Simulation summary

When ZrMoN2 (P-6m2) is calculated with DFT (PBE), the incompressibility is 240 GPa.
We ran MACE-MPA-0 (machine-learned potential) on Sc5Ta5Ge6 (Pm) and found that its incompressibility is 130 GPa.
When CrTaO4 (alloy, P42/mnm) is measured, the bulk modulus is 181 GPa. When CrTaO4 (Cmmm) is calculated with PET-OMat-S (machine-learned potential), the incompressibility is 205 GPa.
We ran DFT (PBE) on Hg2ZnTe3 (Imm2) and found that its incompressibility is 38 GPa.
We ran DFT-LDA on Hf4C3N (Pm-3m) and found that its incompressibility is 279 GPa.
When InGa3P2As2 (Fmm2) is calculated with GFN1-xTB (tight binding), the incompressibility is 67 GPa.
When Pd3Sb4 (C2/m) is calculated with SevenNet-0 (machine-learned potential), the incompressibility is 84 GPa.
When Co6Pd (C2/m) is calculated with MACE-MPA-0 (machine-learned potential), the incompressibility is 190 GPa.